Hg2SnSTe2 (space group C2/m)
functional: GGA-PBEsol
theoretical bandgap: 0.00 eV

Cd4PbSe5 (space group I4/mmm)
functional: EV93
theoretical bandgap: 0.00 eV

Cu3TlSe2 (space group C2/m), biaxial ε∥ = +1.5%, (001) plane
functional: vdW-DF-cx
theoretical bandgap: 0.30 eV

Au4CuAg4 (space group I-42m), on the lattice of Au4CuIn4
functional: HSE
theoretical bandgap: 0.00 eV

Al3CuPtNi (space group Pmm2), at a pressure of 7.5 GPa
functional: GGA-PBEsol
theoretical bandgap: 0.00 eV

Ru6Ti5 (space group Immm), biaxial ε∥ = +2%, (100) plane
functional: v2-sregTM
theoretical bandgap: 0.00 eV

vanadyl phosphate (VPO5) (space group P4_2/mbc), ε_[001] = -1%, uniaxial
functional: evGW0@r2SCAN
theoretical bandgap: 4.49 eV

Al3P2As (space group C2/c)
functional: HSE
theoretical bandgap: 0.00 eV

N2S3O (space group Cc)
functional: HSE06+D3(BJ)
theoretical bandgap: 3.09 eV

NiPtSi (space group P4/nmm)
functional: GGA-PBEsol
theoretical bandgap: 0.00 eV
measured: NiPtSi (P-62m): band gap = 0 eV (metallic, no gap)

GaKCs2F6 (space group Fm-3m)
functional: TM
theoretical bandgap: 6.48 eV

Rh4CuAl3 (space group R-3m), +0.5% uniaxial strain along [1-100]
functional: GGA-PBEsol
theoretical bandgap: 0.00 eV

SnIn2Pd3Cu3Sb (space group Pm), biaxial ε∥ = +0.5%, (001) plane
functional: r²SCAN
theoretical bandgap: 0.00 eV

GeAt2 (space group P6_3mc)
functional: rev-vdW-DF2
theoretical bandgap: 1.21 eV

AlFe6Ge (space group P-6m2), moments aligned ferromagnetically
functional: HISS
theoretical bandgap: 0.00 eV

VRh (space group P4/mmm), +2% uniaxial strain along [100]
functional: HSE
theoretical bandgap: 0.00 eV